Simulation summary

formula  symmetry  case  method  remark  result  lab value
Ag2In5Sn  Cm  -  GGA-PBEsol  -  average DOS within approximately ±0.2 eV of the Fermi level 0.385 states/eV per atom; Voigt–Reuss–Hill shear modulus 6.57 GPa; Hill-averaged Young's modulus 18.87 GPa; isotropic Poisson ratio (VRH) 0.436; speed of sound (longitudinal, polycrystalline) 2.651 km s⁻¹; polycrystalline shear wave velocity 0.894 km s⁻¹  -
Zr5SnSb2  C2/c  neutral Zr vacancy (site 1 of 3), 32-atom cell  HISS  -  average DOS within approximately ±0.4 eV of the Fermi level 0.500 states/eV per atom  -
AgBi2ClSe3  P21/m  -  PET-MAD-S 1.6 (machine-learned potential)  -  V/N 26 A^3/atom  volume 25.25 Å³/atom (diffraction)
(001) AlMo surface  Fd-3m  9.3 Å film  GGA-PBEsol  doubtful  average DOS within approximately ±0.2 eV of the Fermi level 0.506 states/eV per atom  -
HgGeSb2  I-42d  -  HSE  -  ΔHf 0.0 eV/atom  -
LaNb2Ni9  C2/m  neutral V_{Ni} (10-fold site), 36-atom cell, from the pure elements  GGA-PBEsol  -  ΔEf 2.0 eV  -
(100) AsCuHfSi surface  P4/nmm  3.6 Å film  rMS-RPBEl  doubtful  vacuum work function 4.6 eV  -
As4GeS3Y8  R-3m  -  r2SCAN-L  -  average DOS within approximately ±0.4 eV of the Fermi level 0.237 states/eV per atom  -
AsNb3P5Ta3  P1  W_{Ta} (next to 4 As and 2 P), 1 in 12  GGA-PBEsol  -  a 3.323 Å; unit cell dimension b 3.336 Å; c-axis lattice parameter 17.16 Å; average distance from the impurity site to the 6 nearest atoms 2.524 Å; volume change per atom -0.320 %  -
(11-20) AlBaMgPd surface  R3m  11.2 Å film  r²SCAN  -  mean nearest-neighbour distance 2.787 Å; geometric slab thickness excluding atomic radii 9.730 Å; min. internuclear distance 2.483 Å  -
Pd3AuZn  C2/c  (001) surface, 9.0 Å film  SG4  -  calculated energy band gap 0.0 eV  -
B3Ni7  P63mc  neutral V_{Ni} (site 1 of 3), 40-atom cell, B-rich  HSE  doubtful: it includes the strain energy of another functional's geometry  ΔEf 1.4 eV  -
Ag2La5Sn  I4/mcm  K_{La} (12-fold site), 1 in 20  GGA-PBEsol  -  average DOS within approximately ±0.4 eV of the Fermi level 1.275 states/eV per atom  -
B7Mg  C2/m  Cd_{B} (site 2 of 5), 1 in 56  LDA  -  calculated HOMO-LUMO gap 0.000 eV  -
BaHfSe3  Cmcm  -  r2SCAN+SOC  -  calculated maximum bandgap in the neighbourhood of the Fermi energy 0.633 eV; calculated HOMO-LUMO gap 0.633 eV  -
(11-20) AsCaHZn surface  R-3m  8.2 Å film  r2SCAN+SOC  doubtful: it includes the strain energy of another functional's geometry  surface energy per unit area 0.7 J/m²  -
(100) Al2BaTe4 surface  P4/nbm  8.4 Å film  HSE  -  surface energy per unit area 0.2 J/m²  -
Ta2NbCN2  P3m1  (11-20) surface, 8.9 Å film  optB88-vdW  doubtful: it includes the strain energy of another functional's geometry  surface energy per unit area 3.2 J/m²  -
AuO6Sc3  P-1  -  GGA-PBEsol  -  lowest zone-center optical phonon frequency (negative if imaginary) 125.6 1/cm  -
orthorhombic-I ZrO2  Pbca  (010) surface, 10.0 Å film  HISS  doubtful: it includes the strain energy of another functional's geometry  surface energy per unit area 2.0 J/m²  ZrO2 (monoclinic, P21/c): mean surface energy 2.9 J/m² (surface enthalpy, hydrated surface, averaged over facets, calorimetry on nanoparticles)
MnS6TiZr2  R3  neutral V_{Zr} (site 1 of 2), 30-atom cell, from the pure elements  GGA-PBEsol  -  ΔEf 4.1 eV  -
brownmillerite-type Al2Ca2O5  -  Se_{O} (site 3 of 3), 1 in 20  DD-PBE0  -  calculated maximum bandgap in the neighbourhood of the Fermi energy 6.232 eV; calculated HOMO-LUMO gap 6.232 eV  -
Au5Sc  P-62m  -  PET-OMAD-S (machine-learned potential)  -  C44 34.35 GPa; isotropic Poisson ratio (VRH) 0.374; speed of sound (longitudinal, polycrystalline) 3.471 km s⁻¹; polycrystalline shear wave velocity 1.555 km s⁻¹; Debye characteristic temperature from elastic data 202.0 K  -
YCuHf2N4  Cmcm  -  PET-OMAD-S (machine-learned potential)  -  Debye characteristic temperature from elastic data 522.2 K  -